Computed values

Within LDA, defect chalcopyrite CdIn2Te4 [I-4] (-0.8% uniaxial strain along [001]) is found to have a calculated band gap of 0.77 eV. Experimentally, unstrained CdIn2Te4 (I-4) has a band gap of 1.27 eV (optical absorption). ordered Sn0.2Si0.8C [P3m1, no. 156] ((0001) in-plane biaxial strain of -1.2%) was studied in GW (G0W0@PBE), where its calculated lowest direct bandgap equals 2.992 eV. Within LDA, wurtzite AlN [P63mc, no. 186] (+1.6% [0001] uniaxial strain) is found to have a directional harmonic mean hole mass ⟨1/m_h*⟩⁻¹ of 0.791 m0, an energy difference ΔE with respect to the unstrained lattice of 2.547 meV per atom and a stress along the uniaxial loading direction (positive for tension) of 5.346 GPa. Ga8Te3Se3S2 [P3m1] was studied in vdW-DF-cx, where its calculated band gap equals 0.23 eV.